DFT results

- In<sub>5</sub>Sb<sub>4</sub>As [R3m, No. 160]: vdW-DF-cx volume 34 Å³ per atom
- BaHfO<sub>2</sub>S [P4/mmm, No. 123]: MACE-MPA-0 (machine-learned potential) elastic constant C44 34.28 GPa, Poisson's ratio (Hill average) 0.263, longitudinal speed of sound in a polycrystal 5.004 km/s, transverse speed of sound in a polycrystal 2.839 km/s, elastic Debye temperature 356.6 K
- A15 V<sub>3</sub>Pb [Pm-3n, No. 223], -1.6% uniaxial strain along [111]: DFT-LDA volume 15 Å³ per atom; vs observed: unstrained V3Pb (Pm-3n): volume 15.04 Å³/atom (diffraction)
- SnGeSeTe, sheet, +0.8% uniaxial strain in its plane, at right angles to a shortest lattice vector: DFT (PBE) (remark: doubtful) ionization energy 3.9 eV
- Mg<sub>3</sub>Zn<sub>4</sub>O<sub>7</sub> [R3m, No. 160]: SevenNet-l3i5 (machine-learned potential) bulk modulus 125 GPa
- WMoS<sub>4</sub>, freestanding sheet: HSE06 hybrid DFT (remark: doubtful: the k-points may have missed a band edge, or a crossing of bands) ionization energy 6.1 eV
- cubic ZnTe: r2SCAN meta-GGA volume 29 Å³ per atom; vs observed: volume 28.22 Å³/atom (diffraction)
- NbP [I41md], -1.5% uniaxial strain along [001]: optB88-vdW volume 16 Å³ per atom